Calculated properties

At the BEEF-vdW level, MoZr5 (space group Cmmm) shows a volume of 21.9 Å³ per atom.
At the mBEEF level, CdNiYSi2 (space group I-4m2) shows a volume of 17.1 Å³ per atom.
According to PBEsol, Ga4InAlPAs5 (space group Pmm2) has a volume of 23.1 Å³ per atom.
At the WC level, TaRbF6 (space group Fm-3m) (+2% [001] uniaxial strain) shows a volume of 26.1 Å³ per atom.
According to HSE06+D3, Sr2TeI2 (space group P-3m1) (biaxial ε∥ = +1%, (0001) plane) has a volume of 43.6 Å³ per atom.
According to PET-OMat-S (machine-learned potential), SrSi2 (space group P63/mmc) has a volume of 23.5 Å³ per atom. Measurements on SrSi2 (P4332) find a volume of 23.26 Å³/atom (diffraction).
According to rev-vdW-DF2, Ti2MoCu (space group P4/mmm) has a volume of 15.0 Å³ per atom.
According to r2SCAN, vacancy-ordered double perovskite Cs2PbCl6 (space group Fm-3m) has a volume of 32.5 Å³ per atom. Experiment gives it a volume of 31.38 Å³/atom (diffraction).